First-principles data

Crystal, Symmetry, Case, Theory, Volume [Å³ per atom], experiment
Nb2Cr2CN, P4mm, -, PET-OMat-S (machine-learned potential), 11.6, -
ordered Zn0.25Cd0.75Se, P-43m, -, WC, 26.9, -
ordered Na0.5Li0.5NbO3, R3, -, MACE-MPA-0 (machine-learned potential), 12.0, -
ordered Ge0.625Si0.375, R3m, +0.75% [0001] uniaxial strain, GFN1-xTB (tight binding), 23.6, -
O6 Sn2 Ti1, C2, -, r2SCAN, 12.7, -
S2 Ti1, P-3m1, +2.4% [1-100] uniaxial strain, PBE+D3(BJ), 18.3, unstrained S2 Ti1 (P-3m1): volume 19.14 Å³/atom (diffraction)
rutile RuO2, -, external pressure of 1.5 GPa, PBE, 10.6, RuO2 (P42/mnm) at ambient pressure: volume 10.45 Å³/atom (diffraction)
Ba1 Br1 Cu2 P1, I4mm, -, PBE, 24.8, -
Cs1 Pt2 Se3, R-3m, external pressure of 6 GPa, PBE, 25.2, -
hexagonal close-packed Al, -, -, rVV10, 16.5, Al (Fm-3m): volume 16.60 Å³/atom (diffraction)
O8 Si3 Zr1, C2/m, -, revTPSS, 9.0, -
cuprite-type Ag2O, -, +1.6% (001) biaxial strain, PBEsol, 17.3, unstrained Ag2O (Pn-3m): volume 17.98 Å³/atom (diffraction)